DFT results

With HSEsol, we obtain for ordered In₀.₆Al₀.₄P (010) (space group Cm) (film 4.0 angstroms in thickness) a computed energy gap of 2.66 eV. Measurements on In0.6Al0.4P (alloy, P63mc) find a band gap of 2.23 eV (nanostructure, 300 K, photoluminescence).
Calculations on CdI2-type SiS₂ with DFT-PBEsol yield a hole conductivity effective mass (directional harmonic mean) of 0.474 m₀.